Computed values

Within r²SCAN, cotunnite (PbCl2) (Pnma) is found to have a lattice constant a of 7.673 Å, a lattice constant b of 4.551 Å and a lattice constant c of 9.180 Å. In experiments on it, a = 7.608, b = 4.525, c = 9.03 Å (diffraction, on the paper's own axes).